Calculated properties

ZnSnN2 [P3m1], (11-20) surface, 5.1 Å film by DFT-PBEsol => electron affinity 5.13 eV
RhAgO₂(101̄0) surface [P6₃/mmc, No. 194], thickness t = 13.2 Å by PW91 => electron affinity 4.55 eV
wurtzite zinc(II) sulfide(101̄0) surface [P6₃mc, No. 186], thickness t = 10.0 Å by DFT-PBE => electron affinity 3.77 eV; vs experiment: ZnS (phase not stated): electron affinity 3.9 eV (300 K)
AlGaSb₂(112̄0) surface [R3m, No. 160], thickness t = 13.2 Å by DFT-PBEsol => electron affinity 4.07 eV
CaCuP [P63/mmc], (11-20) surface, 4.0 Å film by DFT-r2SCAN => electron affinity 2.68 eV
Mo₂Te₃S [Cm, No. 8], freestanding sheet, 1-layer-thick film by rev-vdW-DF2 (remark: doubtful) => electron affinity 4.32 eV
SnPb₄Se₅(100) surface [I4/mmm, No. 139], thickness t = 4.3 Å by DFT (LDA) => electron affinity 3.62 eV
Al₅P₃As₂(100) surface [Imm2, No. 44], thickness t = 5.9 Å by HSE06@PBE => electron affinity 4.98 eV
MoWO₆ [Pm, No. 6], freestanding sheet, 1-layer-thick film by HSE06@PBE (remark: doubtful) => electron affinity 6.56 eV
rutile germanium oxide(001) surface [P4₂/mnm, No. 136], thickness t = 5.8 Å by PBE+D3(BJ) => electron affinity 5.80 eV
antifluorite dimagnesium germanide(111) surface [Fm3̄m, No. 225], thickness t = 11.1 Å by PW91 => electron affinity 2.79 eV
Nb₂O₅ (niobia) [Pmmn, No. 59], (010) slab, thickness t = 6.4 Å by DFT-PBEsol => electron affinity 3.98 eV; vs experiment: Nb2O5 (phase not stated): electron affinity 4.33 eV
Bi₂Sb₂SeTe₅, freestanding sheet by DFT-HSE06 => electron affinity 4.32 eV
CdMgTe₂(112̄0) surface [P3m1, No. 156], thickness t = 9.1 Å by HSE06@PBE => electron affinity 3.17 eV
wurtzite gallium(III) nitride(101̄0) surface [P6₃mc, No. 186], thickness t = 5.5 Å by DFT-PBE => electron affinity 4.22 eV; vs experiment: electron affinity 4.06 eV ((10-10) face, scanning tunnelling spectroscopy in vacuum)
AlNbO₄ (aluminium niobate) [Pbcn, No. 60], (010) slab, thickness t = 5.6 Å by DFT-PBEsol => electron affinity 3.55 eV
MoS₂ (molybdenum(IV) sulfide), freestanding sheet by SCAN => electron affinity 4.50 eV
Sn₃SSe₂(101̄0) surface [P3̄m1, No. 164], thickness t = 14.4 Å by DFT (LDA) => electron affinity 4.52 eV
LiAlF₄ (lithium aluminum tetrafluoride), (110)-oriented film, thickness ~9 Å, H replacing the outermost F atoms by DFT-PBEsol => electron affinity 2.01 eV
orthorhombic distrontium silicide(010) surface, thickness t = 7.7 Å by DFT-PBEsol => electron affinity 2.13 eV
SnZnAsSb(112̄0) surface [R3m, No. 160], thickness t = 4.3 Å by BLYP => electron affinity 3.97 eV
AlBAs₂(110) surface [C2/m, No. 12], thickness t = 3.5 Å by DFT-PBE => electron affinity 4.57 eV
InSc₄N₅(110) surface [I4/mmm, No. 139], thickness t = 4.5 Å by DFT-PBEsol => electron affinity 2.66 eV
β-beryllia(001) surface, thickness t = 6.7 Å by RPBE+D3 => electron affinity 0.58 eV; vs experiment: BeO (P63mc): electron affinity 1.5 eV